Computed values

Crystal  Space group  Case  Functional  Result  experiment
C15 ZrFe2  Fd-3m  -  PBEsol  density of states within about 0.2 eV of the Fermi level 0.891 states/eV per atom; spin polarisation near the Fermi level -19.25 %; largest spin moment on one atom 1.712 μB  ordered moment 2.11 μB (single crystal, for Fe, 4.2 K, polarized and unpolarized neutron diffraction)
Cr2GaN MAX phase  -  -  r²SCAN  density of states within about 0.2 eV of the Fermi level 0.357 states/eV per atom; spin polarisation near the Fermi level 2.11 %; largest spin moment on one atom 2.537 μB  ordered moment 1.56 μB (for Cr, 6 K, neutron powder diffraction)
NbW7  P4/mmm  at 4 GPa  r²SCAN+SOC  density of states within about 0.2 eV of the Fermi level 0.340 states/eV per atom  -
AlCu2  I4/mmm  -  HSE06  density of states within about 0.2 eV of the Fermi level 0.177 states/eV per atom; mean Fermi velocity 13.51 10⁵ m/s; shear modulus (Hill average) 44.26 GPa; Young's modulus (Hill average) 118.9 GPa; elastic constant C11 143.0 GPa; elastic constant C12 134.5 GPa  -
Zr2VS4Te2  Cm  -  rev-vdW-DF2  density of states within about 0.2 eV of the Fermi level 0.494 states/eV per atom; spin polarisation near the Fermi level 73.11 %; largest spin moment on one atom 1.154 μB  -
Co3Hf2Y2  R-3m  -  PBEsol  density of states within about 0.2 eV of the Fermi level 0.645 states/eV per atom  -
AgMnTe4Tl2  I-42m  -  HSE12s  density of states within about 0.2 eV of the Fermi level 0.333 states/eV per atom; spin polarisation near the Fermi level -29.30 %; largest spin moment on one atom 4.700 μB  -
Al5Ni4Ti  P4/mmm  -  PBEsol  density of states within about 0.2 eV of the Fermi level 0.501 states/eV per atom; shear modulus (Hill average) 80.71 GPa; Young's modulus (Hill average) 206.7 GPa; elastic constant C11 216.7 GPa; elastic constant C12 127.5 GPa; elastic constant C13 127.8 GPa  -